Simulation summary

- Mg6As2BiSb [Fmm2]: DFT-PBE volume 27.4 Å³/atom
- HfWO4 [F222]: PET-MAD-S 1.6 (machine-learned potential) volume 12.7 Å³/atom
- ZnO [F-43m, No. 216]: DFT-PBEsol volume 11.8 Å³/atom; vs measured: ZnO (P63mc): volume = 11.80 Å³/atom (diffraction)
- Si3GeAs4O2 [P1]: PBE+D3 volume 20.4 Å³/atom
- Hf<sub>2</sub>Zr<sub>3</sub>SiCN<sub>3</sub> [Imm2, No. 44]: PET-MAD-S 1.6 (machine-learned potential) volume 13.6 Å³/atom
- In2TeSe [Cm]: PBE+D3(BJ) volume 32.4 Å³/atom
- Pb<sub>2</sub>MgSeTe<sub>2</sub> [I4mm, No. 107]: DFT-PBE volume 30.9 Å³/atom
- Fe3Ru [Imm2]: DFT-PBEsol volume 10.8 Å³/atom
- Cd3ZnS4 [Pmm2]: Stillinger-Weber (force field) volume 23.5 Å³/atom
- AlAg [P4/mmm, No. 123]: optB88-vdW volume 17.4 Å³/atom; vs measured: AlAg (R-3m): volume = 17.18 Å³/atom (diffraction)
- Cu3Au-type PtCu<sub>3</sub>: DFT-PBE volume 12.9 Å³/atom
- C15 LaRu2 [Fd-3m]: DFT-PBE volume 19.1 Å³/atom; vs measured: volume = 19.05 Å³/atom (diffraction)
- MnSe [P6<sub>3</sub>/mmc, No. 194]: DFT-PBEsol (remark: not the ground state) volume 17.6 Å³/atom; vs measured: MnSe (P63mc): volume = 24.70 Å³/atom (diffraction)
- CaPbHf<sub>2</sub>O<sub>6</sub> [Pmm2, No. 25]: DFT-PBEsol volume 14.0 Å³/atom
- Zn<sub>4</sub>CdSSe<sub>2</sub>Te<sub>2</sub> [Cm, No. 8]: DFT-PBE volume 26.3 Å³/atom
- Au3Li2Rb [P-3m1]: r²SCAN+SOC volume 22.7 Å³/atom
- rocksalt CdO: DFT-PBEsol volume 13.0 Å³/atom; vs measured: volume = 12.95 Å³/atom (diffraction)
- Na<sub>3</sub>AsSe<sub>4</sub> [P-42<sub>1</sub>c, No. 114]: revPBE volume 27.5 Å³/atom
- MgSnO<sub>3</sub> [R32, No. 155]: DFT-PBEsol volume 11.3 Å³/atom
- CdInAlO<sub>4</sub> [Imma, No. 74]: DFT-r2SCAN volume 12.1 Å³/atom
- BaAg<sub>2</sub>TiSe<sub>4</sub> [I222, No. 23]: DFT-PBEsol volume 25.9 Å³/atom
- Bi<sub>2</sub>Sb<sub>2</sub>S<sub>3</sub>Se<sub>3</sub> [P1, No. 1]: PBE+D3(BJ) volume 25.9 Å³/atom
- TiCoSi [Pnma, No. 62]: MACE-MPA-0 (machine-learned potential) volume 13.1 Å³/atom
- CsYCdN<sub>2</sub> [P-4m2, No. 115]: DFT-PBEsol volume 24.0 Å³/atom